When rhombohedral ordered YSe0.5S0.5 [No. 160] is calculated with HSE, the average volume per atom is 22.5 Å³/atom. We ran HSEsol on trigonal BaAl2H2 [No. 164] and found that its average volume per atom is 17.8 Å³/atom. When post-perovskite magnesium metagermanate ((100) in-plane biaxial strain of +1%) is calculated with GGA-PBEsol, the average volume per atom is 9.3 Å³/atom. In the lab, unstrained MgGeO3 (C2/c) shows a volume of 10.88 Å³/atom (293 K, diffraction). We ran r²SCAN on tetragonal ordered Hf0.75Ti0.25C [No. 139] and found that its average volume per atom is 12.0 Å³/atom. When tetragonal MgPt2Al [No. 139] is calculated with HISS+SOC, the average volume per atom is 14.6 Å³/atom. We ran r²SCAN+D3(BJ) on trigonal Zr2Sn3S10 [No. 164] and found that its average volume per atom is 22.9 Å³/atom. When trigonal SnGeSiO6 [No. 149] is calculated with HSE, the average volume per atom is 9.5 Å³/atom. When tetragonal Nb2Ru3In [No. 123] is calculated with GGA-PBEsol, the average volume per atom is 15.7 Å³/atom. When tetragonal Mg4RhCu [No. 97] is calculated with GGA-PBEsol, the average volume per atom is 17.8 Å³/atom. When orthorhombic tricopper silicide [No. 47] is calculated with r²SCAN, the average volume per atom is 11.8 Å³/atom. When rhombohedral LaPd2Ga [No. 166] is calculated with HISS, the average volume per atom is 20.8 Å³/atom. We ran r²SCAN on Mo2SiGe3 [Amm2] and found that its average volume per atom is 14.6 Å³/atom. We ran OFR2 on RhNiP [F-43m] and found that its average volume per atom is 12.8 Å³/atom. We ran GGA-PBEsol on monoclinic BeCdSe2 [No. 8] (at a pressure of 0.5 GPa) and found that its average volume per atom is 21.6 Å³/atom. We ran HSE on cubic Rb2HgTe [No. 225] and found that its average volume per atom is 41.2 Å³/atom. When AuGaSe2 [I-42d] is calculated with PET-MAD-S 1.6 (machine-learned potential), the average volume per atom is 24.3 Å³/atom. When hexagonal AuPt [No. 187] is calculated with PET-OMat-S (machine-learned potential), the average volume per atom is 20.5 Å³/atom. We ran r²SCAN+SOC on tetragonal In4PbS3 [No. 139] and found that its average volume per atom is 24.1 Å³/atom. We ran GGA-PBEsol on rhombohedral ordered CaMg0.5Zn1.5 [No. 166] and found that its average volume per atom is 20.9 Å³/atom. When Ta3Mo2Rh [P4/mmm] is calculated with PET-MAD-S 1.6 (machine-learned potential), the average volume per atom is 16.4 Å³/atom. When monoclinic YWN3 [No. 11] is calculated with DFT-LDA, the average volume per atom is 14.9 Å³/atom. When tetragonal B2NP [No. 115] (uniaxially strained by -1% along [001]) is calculated with GFN1-xTB (tight binding), the average volume per atom is 8.8 Å³/atom. We ran PET-OMat-S (machine-learned potential) on rhombohedral SrPdH2 [No. 166] and found that its average volume per atom is 17.6 Å³/atom. When rhombohedral Pd5Pb [No. 155] is calculated with AM05, the average volume per atom is 15.7 Å³/atom.